Within SCAN+rVV10, Ti3MoSi2 in P-3m1 (at the lattice parameters of Ti3MoAl2) is found to have a density of states within about 0.2 eV of the Fermi energy of 0.732 states/eV per atom. Sr2Zn2GeSn in P-6m2 was studied in LDA, where its calculated electronic band gap equals 0.0 eV. Experimentally, unstrained Co2C (Pnnm) has a volume of 9.38 Å³/atom (diffraction). Co2C in Pnnm (-2.25% biaxial strain in the (001) plane) was studied in GGA-PBEsol, where its average volume per atom equals 9 Å3/atom. HgBe4S5 in I-4m2 (ε_[110] = -2%, uniaxial) was studied in GGA-PBEsol, where its average volume per atom equals 16 Å3/atom. AlBN2 in R3m (ε_[0001] = -0.8%, uniaxial) was studied in LDA, where its average volume per atom equals 8 Å3/atom. AgIrS2 in P-3m1 was studied in GGA-PBEsol (remark: without LO-TO splitting), where its highest Γ-point phonon frequency equals 322 cm-1. When ZnO2 (Pa-3) is measured, the band gap is 4.5 eV (nanostructure, optical measurement). pyrite-type ZnO2 (-1.5% (001) biaxial strain) was studied in AM05, where its calculated electronic band gap equals 2.3 eV. Within PET-OMat-S (machine-learned potential), LuNi2Si2 in I4/mmm (ε_[100] = +2%, uniaxial) is found to have a strain energy per atom of 3.329 meV atom⁻¹ and a σ_uniaxial (tensile > 0) of 3.738 GPa.